Simulation summary

Sc5Ni2PtIn2 (P4/mbm)
functional: r²SCAN
mean atoms-in-molecules (AIM) basin volume for Sc: 11.8 Å^3
mean atoms-in-molecules (AIM) basin volume for Ni: 21.6 Å^3
mean atoms-in-molecules (AIM) basin volume for Pt: 31.2 Å^3
mean atoms-in-molecules (AIM) basin volume for In: 29.5 Å^3

RhTi2Se6 (C2/m)
functional: r2SCAN+rVV10
rigidity modulus: 18.8 GPa
E: 48.4 GPa
Poisson's ratio ν: 0.29
theoretical density: 5.72 g/cc
modulus of hydrostatic compression: 32.4 GPa
elastic anisotropy index Aᵁ: 4.0

C17H11IN6 (Cc)
functional: r2SCAN+rVV10
I 5p orbital occupancy per atom: 5.8
occupied I 5p band centre relative to the VBM: -0.20 eV

alpha-TeO2
functional: GW (G₀W₀@r2SCAN)
theoretical band gap Eg: 4.59 eV
measured: band gap 3.58 eV (powder, 295 K, diffuse reflectance)

Cs2SnW3O12 (C2)
functional: r²SCAN
electron effective mass m*: 3.70 m_e

Co3Pd (I4/mmm)
functional: r²SCAN
Fermi-level DOS projected onto Co 3d orbitals (per eV per Co atom): 0.62
Fermi-level DOS projected onto Pd 4d orbitals (per eV per Pd atom): 0.22

CaSn2Se3 (Immm)
functional: r2SCAN+rVV10
electron effective mass m*: 0.19 m_e

Ag(PF6)2 (P-1)
functional: r2SCAN+rVV10
stiffness coefficient c24: 0.4 GPa
stiffness coefficient c25: -0.4 GPa
stiffness coefficient c26: 2.5 GPa
stiffness coefficient c34: 4.4 GPa
stiffness coefficient c35: -1.9 GPa
stiffness coefficient c36: -4.3 GPa